Calculated properties

- matlockite-type BiOI: optB86b-vdW V/N 24.7 A^3/atom [experimental value: volume = 24.16 Å³/atom (diffraction)]
- Re3Os6Pd (Amm2): r2SCAN total magnetic moment per atom 0.00 Bohr magnetons per atom
- KInMo2O8 (R-3): HSE06 calculated band gap Eg 5.41 eV
- Mg4Mn2HfO8 (I4/mmm): r²SCAN+U calculated smallest valence-to-conduction band separation at the same k-point 3.17 eV